[r²SCAN] alpha-Zn₂V₂O₇ (111): surface formation energy = 0.70 J/m^2
[r2SCAN+D4] C₁₂TeF₁₀ in P2₁, no. 4: net spin moment = 0.00 μB/atom
[HSE] Cs₃Mg₂H₇ in P2₁/m, no. 11: calculated bandgap energy = 4.21 eV
[r2SCAN+rVV10] Tm2NiSn6 in Cmmm: shear modulus of elasticity = 46.2 GPa, modulus of elasticity in tension = 115 GPa
[r²SCAN] LuCoGa5 in P4/mmm, no spin: average volume per atom = 16.3 A^3/atom
[r²SCAN] YbPtIn (10-11) in P-62m, no. 189: surface formation energy = 1.10 J/m^2
[r²SCAN] W₂Co₂₁B₆ in Fm-3m, no. 225: average volume per atom = 9.7 A^3/atom; vs experimental value: volume 9.97 Å³/atom (diffraction)
[r²SCAN] Ti₃C₂N (103) in Immm, no. 71: surface formation energy = 1.61 J/m^2
[derived from DFT (r2SCAN)] CdSb2O6 in P-31m: energy gap Eg of the r²SCAN calculation used as input to G₀W₀ = 2.42 eV
[r2SCAN+rVV10] beta-TeI (20-3) in C2/m, no. 12: surface formation energy = 0.17 J/m^2
[HSE06+D3] C₂₂F₁₄ in C2/m, no. 12: average volume per atom = 12.9 A^3/atom; vs experimental value: volume 12.50 Å³/atom (diffraction)
[r²SCAN] Ti₂Mn₄Al₃ (01-12) in P-3m1, no. 164: surface formation energy = 1.77 J/m^2